DFT results

| Formula | Symmetry | Case | Functional | Computed band gap [eV] | expt. |
|---|---|---|---|---|---|
| BN | P-6m2 | -4.5% biaxial strain in the (0001) plane, other dimensions held | rev-vdW-DF2 | 4.52 | unstrained BN (P-6m2): optical gap = 6.04 eV (deep-UV cryogenic micro-photoluminescence of the exciton) |
| tetragonal HfSiO | P4/nmm | - | DFT-r2SCAN | 0.00 | - |
| zinc blende BP | - | - | GW (G0W0 from PBE) | 1.91 | band gap = 2.1 eV |
| tetragonal B3N2As | I-4m2 | +1.6% biaxial strain in the (001) plane, other dimensions held | DFT-PBE | 0.93 | - |
| MgO | Fm-3m | - | DFT (LDA) | 4.62 | band gap = 7.7 eV (rock salt) |
| tetragonal Ti2NbC2N | I4mm | - | DFT (LDA) | 0.00 | - |
| cubic BaF2 | Fm-3m | - | DFT-PBEsol | 6.83 | band gap = 11.0 eV (cubic fluorite) |
| rock-salt KBr | Fm-3m | - | r2SCAN+rVV10 | 5.05 | band gap = 7.49 eV (NaCl structure) |